DFT results

Formula	Symmetry	experiment	Functional	V/N [Å3/atom]
CsCl-type CsH	-	CsH (Fm-3m): volume = 32.40 Å³/atom (diffraction)	r2SCAN	27.7
NbCuB4	P6/mmm	-	r2SCAN	9.1
PbGe₂S₃	Pnma	-	r2SCAN+rVV10	22.8
barium copper scandium telluride (BaCuScTe₃)	Cmcm	-	HSE06	29.5